Computed values

Crystal	Space group	System	Theory	Remark	Result	measured
Hf2Sn3S10	P-3m1	-	optPBE-vdW	-	calculated lowest direct bandgap 1.597 eV	-
NaLi3B2F10	C2/m	+1% isotropic strain within the (001) plane	WC	-	V/N 11.1 A^3/atom	-
Rb2CdF2I2	I4/mmm	-	PBEsol	without LO-TO splitting	highest phonon wavenumber at q = 0 (without LO–TO splitting) 201 cm-1	-
Ca6Ni3Pd2Rh	Immm	-	r²SCAN-L	-	formation energy per atom -0.24 eV per atom	-
Ca7MgSi4	P-43m	-	HSE06	-	V/N 29.5 A^3/atom	-
MgIr2	Fd-3m	-	MACE-MPA-0 (machine-learned potential)	without LO-TO splitting	highest phonon wavenumber at q = 0 (without LO–TO splitting) 236 cm-1	-
LiKSO4	I-4	-	MACE-MPA-0 (machine-learned potential)	-	formation energy per atom -2.04 eV per atom	-
B20 AuBe	-	-	r2SCAN	-	calculated density 13.30 g/cm³; mean nearest-neighbour (NN) spacing 2.497 Å; lattice parameter along the a axis 4.686 Å; ⟨d_NN⟩ (Be site, 7-fold coordination) 2.508 Å	a = 4.659 Å (B20 (FeSi type), 300 K, powder X-ray diffraction)
KMgTlF4	I4mm	-	r2SCAN	-	formation energy per atom -3.06 eV per atom	-
SbNS2Cl6	Immm	-	HISS	-	calculated bandgap 3.36 eV	-
BaNiIn	P63/mmc	-	r2SCAN	-	calculated density 5.961 g/cm³; mean nearest-neighbour (NN) spacing 2.926 Å; lattice parameter along the a axis 4.497 Å; cell length c 9.889 Å; ⟨d_NN⟩ (In site, 3-fold coordination) 2.596 Å	-
CaMgBiCl	R-3m	-	rVV10	-	calculated lowest direct bandgap 1.108 eV	-